Calculated properties

| formula | symmetry | system | functional | remark | result | experiment |
|---|---|---|---|---|---|---|
| N5Nb3Ta2 | P-6m2, #187 | V(N)^× defect (site 3 of 3), 40-atom cell, from the pure elements | PBE | - | E_form 4.35 eV | - |
| Ga2Al3Sb5 | C2 | - | r2SCAN+rVV10 | doubtful: it includes the strain energy of another functional's geometry | ΔE_f -0.22 eV/atom | - |
| AlAuSe2 | Pmn2_1, #31 | ultrathin sheet, 1 layer | PBE+D3(BJ) | - | cleavage energy E_cl 0.41 J/m² | - |
| lanthanum ditelluride (LaTe2) | Pma2, #28 | (100) surface plane, 15.8 Å film | MS2 | - | electron work function 4.40 eV | - |
| nickel monosilicide (NiSi) | Pmmn, #59 | C(i)^× defect, 32-atom cell | r2SCAN+rVV10 | - | density of states N(E) averaged over approximately E_F ± 0.4 eV 0.289 states/eV per atom | - |
| AsS9Sb2Tl9 | P3m1, #156 | - | MACE-MPA-0 (machine-learned potential) | - | shear modulus (VRH average) 4.76 GPa; Hill Young's modulus E_H 12.59 GPa; maximum phonon frequency at Γ (simulation cell) 344.5 cm⁻¹; ΔH_mix relative to Tl3AsS3 (R3m) and Tl3SbS3 (R3m) 2.472 meV atom⁻¹ | - |
| N4O2Si2TiZr | P1, #1 | - | HSE03 | doubtful: it includes the strain energy of another functional's geometry | ΔH_mix relative to TiSiN2O (Cc) and ZrSiN2O (Cc) 15.73 meV atom⁻¹ | - |
| S7SeSn4 | Pm, #6 | - | r2SCAN+D3(BJ) | - | cell length a 6.374 Å; b-axis lattice constant 3.682 Å; unit-cell edge length c 11.97 Å | - |
| TiSSe | P63mc | sheet, 1 layer | PBE+D3(BJ) | - | computed E_g^dir 0.844 eV | - |
| Ga4SeS3 | P3m1 | neutral S vacancy (site 2 of 3), under -2.4% of biaxial strain in the (0001) plane, 32-atom cell, from the pure elements | PBE+D3(BJ) | - | E_form 2.89 eV | - |
| silver indium telluride (AgInTe2) | R3m, #160 | V(Te)^× defect (next to 3 Ag and 1 In), 28-atom cell, from the pure elements | r²SCAN | doubtful: it includes the strain energy of another functional's geometry | E_form 1.16 eV | - |
| Al2As3In2P | Cm, #8 | - | LDA | doubtful: it includes the strain energy of another functional's geometry | ΔE_f -0.36 eV/atom | - |
| Bi2Ca | - | (001)-oriented slab, about 9 Å thick, with Sr for the outermost Ca | r²SCAN | - | electron work function 3.16 eV | - |
| AlAs4Ga3 | P3m1, #156 | V(Ga)^× defect (site 3 of 3), 32-atom cell, from the pure elements | RPBE+D3 | doubtful: it includes the strain energy of another functional's geometry | E_form 3.10 eV | - |
| PbSn3O8 | Cmmm | - | HSE06@PBE | - | computed E_g^dir 1.887 eV | - |
| AlN2Sc | P4/mmm, #123 | - | HSEsol | - | computed E_g^dir 1.730 eV | - |
| BFeMo | P-62m, #189 | - | MACE-MPA-0 (machine-learned potential) | - | ΔE_f -0.34 eV/atom | - |
| CoCuNiRh | Pmm2, #25 | - | r²SCAN | - | magnetic moment per atom 0.96 μB/atom | - |
| TiO2 | Pnma | neutral O vacancy (3-fold site), 24-atom cell, O-rich | r2SCAN+rVV10 | doubtful: it includes the strain energy of another functional's geometry | E_form 5.65 eV | - |
| Ru2N | R-3m | (11-20) surface, 5.4 Å film | WC | - | density of states N(E) averaged over approximately E_F ± 0.2 eV 0.779 states/eV per atom | - |
| anatase hafnium dioxide | - | - | HSE06 | - | computed E_g^dir 6.249 eV | HfO2 (monoclinic, P21/c): smallest direct gap = 5.61 eV (powder, 300 K, diffuse reflectance) |
| MoS2Se2W | Pm, #6 | V(S)^× defect (site 2 of 4), 24-atom cell, from the pure elements | LDA | doubtful: it includes the strain energy of another functional's geometry | E_form 3.93 eV | - |
| orthorhombic germanium monosulfide | - | ultrathin sheet, 3 layers | LDA | - | electron affinity χ 3.80 eV | GeS (Pnma): electron affinity = 4.11 eV (photoemission ionisation energy minus band gap) |
| AsGaInSb | Cm, #8 | - | vdW-DF | - | computed band gap E_g 0.00 eV | - |
| AlGaP2 | P3m1, #156 | V(Al)^× defect (site 1 of 3), 36-atom cell, from the pure elements | PET-OMat-S (machine-learned potential) | - | E_form 4.76 eV | - |
| tausonite (strontium titanium oxide) | - | Hf(Ti) defect, 1 in 7 | r²SCAN | - | computed largest gap near E_F 2.431 eV; computed gap between the highest occupied and lowest unoccupied levels 2.431 eV | undoped SrTiO3 (perovskite, Pm-3m): band gap = 3.3 eV |
| zinc(II) sulfide (ZnS) | - | (10-10)-oriented slab, about 13 Å thick, with Se for the outermost S | HSE06@PBE | - | electron affinity χ 3.53 eV | - |
| beta-silicon carbide | - | (110) surface plane, 6.2 Å film, hydrogen-capped | optB88-vdW | - | VBM depth below vacuum 5.41 eV | - |
| C3GeSn4 | R3m, #160 | (11-20) surface plane, 5.7 Å film | PBE | - | electron work function 4.33 eV | - |
| wurtzite cadmium(II) sulfide | - | (11-20) surface plane, 4.2 Å film | HSE06@PBE | - | electron affinity χ 3.62 eV | CdS (P63mc): electron affinity = 4.5 eV (n-type) |
| HfZrW4 | F-43m | neutral Zr-on-Hf antisite, 24-atom cell | PBE | - | density of states N(E) averaged over approximately E_F ± 0.4 eV 0.483 states/eV per atom | - |
| Bi3SbSeTe5 | Pm, #6 | - | PBE+D3(BJ) | - | average spacing between neighboring layers 10.01 Å | - |